First-principles data

CaSnN2 (space group R-3m, no. 166); HSE06 hybrid DFT; computed maximum gap around the Fermi energy: 2.794 eV; computed energy gap between occupied and unoccupied states: 2.794 eV; vs expt.: band gap = 2.3 eV (UV-vis diffuse reflectance)
Ga6PAs4Sb (space group Pmm2, no. 25); HSE06 hybrid DFT; computed maximum gap around the Fermi energy: 1.157 eV; computed energy gap between occupied and unoccupied states: 1.157 eV